Calculated properties

Crystal, Symmetry, Case, observed, Theory, Remark, Result
RuW, "P-6m2, hexagonal", -, -, DFT (PBEsol), -, heat of formation 0.09 eV per atom
FO2Ta, "P4_2/mmc, tetragonal", (001) in-plane biaxial strain of -1.5%, "unstrained FO2Ta (Pm-3m): optical gap 4.1 eV (powder, diffuse reflectance)", HSE06@PBE, -, calculated bandgap 3.94 eV
CsBaI3, Pm-3m, -, -, GW (G0W0@LDA), -, calculated bandgap 5.26 eV
HgPbSSe, "Pmm2, orthorhombic", P = 4.5 GPa, -, DFT (PBEsol), -, V/N 22.9 A^3/atom
C15 Zn2Zr, -, -, "a = 7.41 Å (cubic), density 7.16 g/cm³ (cubic)", DFT (r2SCAN), -, length of lattice vector a 7.342 Å; theoretical density 7.451 g/cc; mean nearest-neighbor separation 2.745 Å
AsF5, "I4/m, tetragonal", -, -, PBE+D3(BJ), -, Voigt–Reuss–Hill shear modulus 10.22 GPa; E_Hill 25.30 GPa; elastic stiffness coefficient c11 8.50 GPa; elastic stiffness coefficient c12 6.20 GPa; elastic stiffness coefficient c13 4.07 GPa
Fe7Pd6Pt, "P4/mmm, tetragonal", -, -, MS2, -, DOS within ~0.4 eV of EF 0.617 states/eV per atom; spin polarisation of the electronic states near the Fermi level -54.07 %; max. atomic spin moment ms 3.059 μ_B
tetragonal CsO2, I4/mmm, -1.2% biaxial strain in the (001) plane, unstrained CsO2 (I4/mmm): volume 24.55 Å³/atom (diffraction), DFT (r2SCAN), -, V/N 22.6 A^3/atom
TiCoIrAl, Pmmm, "+2% biaxial strain in the (010) plane, other dimensions held", -, SevenNet-l3i5 (machine-learned potential), -, "strain energy per atom 14.57 meV per atom; average in-plane normal stress (+ tensile, − compressive) 8.210 GPa"
Mo5Ti, "P4/mmm, tetragonal", under uniaxial strain of +2% in the [100] direction, -, EAM (force field), -, V/N 16.0 A^3/atom
bcc Rb, -, -, -, DFT (LDA), -, DOS within ~0.2 eV of EF 0.899 states/eV per atom; average vF 7.230 10⁵ m/s
Y2O2Te, I4/mmm, -1% biaxial strain in the (001) plane, -, DFT (r2SCAN), -, effective mass of electrons 1.78 mₑ
Ta2W3C2N3, P3m1, -, -, DFT (PBE), -, DOS within ~0.2 eV of EF 0.177 states/eV per atom
B6Th, "Pm-3m, cubic", (001) in-plane biaxial strain of +0.8%, -, DFT (PBEsol), -, lowest Γ-point phonon frequency excluding acoustic modes (imaginary reported as negative) 173.0 cm⁻¹
CdGeIn2O6, "P-6m2, hexagonal", -, -, DFT (PBE), -, DOS within ~0.2 eV of EF 0.083 states/eV per atom
V3Co4NiSi4, Pm, -, -, DFT (PBE), -, length of lattice vector a 5.863 Å; b lattice parameter 3.567 Å; lattice parameter c 6.841 Å; theoretical density 6.495 g/cc; mean nearest-neighbor separation 2.322 Å; conventional unit cell angle β 90.48 deg
Cd3NiO4, I4mm, -, -, rVV10, -, theoretical density 7.390 g/cc; mean nearest-neighbor separation 2.061 Å; length of lattice vector a 5.711 Å; lattice parameter c 6.338 Å; mean Ni-site bond distance (CN = 4) 1.878 Å
Ge2Si2TaTi, "F222, orthorhombic", -, -, DFT (PBE), -, heat of formation -0.40 eV per atom
GeSb2Te4, -, freestanding sheet, -, DFT (PBE), doubtful, ionisation energy 5.15 eV
AsIZn2, "R-3m, rhombohedral", -, -, PET-MAD-S 1.6 (machine-learned potential), -, heat of formation -0.22 eV per atom
HgGeI4, -, sheet, -, DFT (PBEsol), -, mean nearest-neighbor separation 2.986 Å; distance between the outermost atomic planes 3.510 Å; length of lattice vector a 4.240 Å; b lattice parameter 7.267 Å; mean Hg-site bond distance (CN = 6) 3.013 Å
wurtzite GeSi, -, P = 2 GPa, -, DFT (PBEsol), -, calculated min. direct gap 0.455 eV
Li3VO4, Pnma, -, -, DFT (LDA), doubtful: it includes the strain energy of another functional's geometry, heat of formation -2.59 eV per atom
AlBi2Ga, "P4/mmm, tetragonal", -, -, r²SCAN+SOC, doubtful, average vF 7.815 10⁵ m/s
Cu2AuAg, Pmm2, +0.5% biaxial strain in the (001) plane, -, PET-MAD-S 1.6 (machine-learned potential), -, V/N 14.8 A^3/atom
RbLaS2, R-3m, -0.8% uniaxial strain along [0001], -, DFT (PBEsol), -, average Poisson strain 0.188 %
Fe2LuO4, "R-3m, rhombohedral", ferromagnetic (10-10) planes stacked antiferromagnetically, Fe2LuO4 (R-3m): band gap 0.5 eV (optical spectroscopy), DFT (PBEsol), -, calculated bandgap 0.00 eV
Ca2O6TiZr, "P4/mmm, tetragonal", in the unit cell of Sr2ZrTiO6, -, PBEsol+U, -, calculated min. direct gap 2.415 eV
CoCrO4, "Cmcm, orthorhombic", (010) in-plane biaxial strain of +0.8%, -, DFT (PBE), -, net magnetic moment μ 0.50 μ_B/atom
MgTi, "R-3m, rhombohedral", -, -, DFT (PBE), -, DOS within ~0.2 eV of EF 0.760 states/eV per atom
gamma-InSe, -, P = 3 GPa, "InSe (γ (3R), R3m) at ambient pressure: highest zone-centre phonon 225 cm⁻¹ (single crystal, A1 nonpolar mode, Raman scattering)", vdW-DF2, without LO-TO splitting, highest phonon wavenumber at q = 0 (without LO–TO splitting) 215 cm⁻¹
double perovskite Ba2CaO6Os, -, -, -, revTPSS, not the ground state, net magnetic moment μ 0.20 μ_B/atom